Q: What does GGA-PBEsol give for Ga2PC2 [I4/mmm] (on the lattice of Ga2BC2)?
A: The theoretical electronic band gap is 0.00 eV.

Task: estimate the PBE+D3(BJ) result for arsenic (As) [Cmce, No. 64] (-1.5% strain applied along the [001] axis).
Answer: theoretical electronic band gap 0.00 eV
In experiments on unstrained As (black arsenic, Cmce), the band gap is 0.3 eV (direct, bulk).

Q: What does HSE06@PBE give for ZnHg<sub>3</sub>CdMgTe<sub>6</sub> [P1, No. 1]?
A: The theoretical electronic band gap is 0.92 eV.

Q: What does HSE06@PBE give for cristobalite-like boron phosphate (under biaxial strain of +1.6% in the (001) plane)?
A: The theoretical electronic band gap is 9.34 eV.

Q: What does MS2 give for BSb [P63/mmc]?
A: The theoretical electronic band gap is 0.00 eV.

Q: What does GW (G0W0 from PBE) give for ordered Cd<sub>0.5</sub>Zn<sub>0.5</sub>S [P-4m2, No. 115] (-3% strain applied along the [100] axis)?
A: The theoretical electronic band gap is 2.11 eV.

Q: What does GGA-PBEsol give for ordered W<sub>0.75</sub>Mo<sub>0.25</sub>O<sub>3</sub> [P4mm, No. 99] (at p = 4 GPa)?
A: The theoretical electronic band gap is 0.35 eV.

Q: What does HSE give for a freestanding sheet of SnZrS<sub>2</sub>Se<sub>2</sub> (under an in-plane biaxial strain of -3%)?
A: The theoretical electronic band gap is 0.23 eV.

Task: estimate the GLLB-SC result for B6Sb [R-3m].
Answer: theoretical electronic band gap 2.88 eV

Task: estimate the DFT-LDA result for γ-germanium nitride.
Answer: theoretical electronic band gap 2.19 eV

Q: What does GGA-PBEsol give for ordered Mg<sub>0.5</sub>Zn<sub>0.5</sub>O [R3m, No. 160] (under biaxial strain of -1.5% in the (0001) plane)?
A: The theoretical electronic band gap is 1.58 eV.
In the lab, Mg0.5Zn0.5O (alloy, P63mc) shows a band gap of 4.5 eV (film).

Task: estimate the HSE06@PBE result for YGe<sub>2</sub>NbO<sub>8</sub> [I-4, No. 82] (+2% strain applied along the [100] axis).
Answer: theoretical electronic band gap 4.80 eV

Q: What does optB88-vdW give for graphite (carbon) [P6<sub>3</sub>/mmc, No. 194]?
A: The theoretical electronic band gap is 0.00 eV.
When it is measured, the band gap is 0.0 eV (graphite, 0 K).

Task: estimate the GW (G0W0 from PBE) result for cubic BAs [F-43m] (-2.4% biaxial strain in the (001) plane).
Answer: theoretical electronic band gap 1.56 eV
Experimentally, unstrained BAs (cubic, F-43m) has a band gap of 1.81 eV.

Q: What does TPSS give for the copper indium tin oxide CuInSn<sub>2</sub>O<sub>6</sub> [Amm2, No. 38]?
A: The theoretical electronic band gap is 0.00 eV.

Q: What does HSE06@PBE give for the mercury zinc selenide HgZn<sub>5</sub>Se<sub>6</sub> [Pm, No. 6] (under biaxial strain of +2% in the (001) plane)?
A: The theoretical electronic band gap is 1.56 eV.